Computed values

We ran HSE06 on Pt_Sn (6-fold site) in monoclinic Sn3O4 (tritin tetraoxide) (space group P2_1/c) (1-in-12 replacement) and found that its calculated widest DOS gap near the Fermi level E_F is 2.020 eV and its calculated E_LUMO − E_HOMO is 2.020 eV. In the lab, Sn3O4 (P21/c) shows a band gap of 2.61 eV (nanostructure, diffuse reflectance). We ran HSE12s on orthorhombic HgB4O7 (mercury tetraborate) (space group Pmn2_1) and found that its calculated widest DOS gap near the Fermi level E_F is 4.278 eV and its calculated E_LUMO − E_HOMO is 3.872 eV. We ran HSE06 on neutral Vac_As (site 4 of 4) in rhombohedral Al2PAs (space group R3m) (cell size N_atoms = 48) and found that its calculated widest DOS gap near the Fermi level E_F is 0.863 eV, its calculated E_LUMO − E_HOMO is 0.000 eV, its net spin magnetic moment per cell is 1 μ_B and its maximum spin magnetic moment on a single atom is 0.071 μ_B. When vanadium incorporated on the Ge sublattice in LT-TiPtGe (x_V = 12.5%) is calculated with HSE06, the calculated widest DOS gap near the Fermi level E_F is 1.227 eV, the calculated E_LUMO − E_HOMO is 0.000 eV, the net spin magnetic moment per cell is 1.007 μ_B and the maximum spin magnetic moment on a single atom is 1.839 μ_B.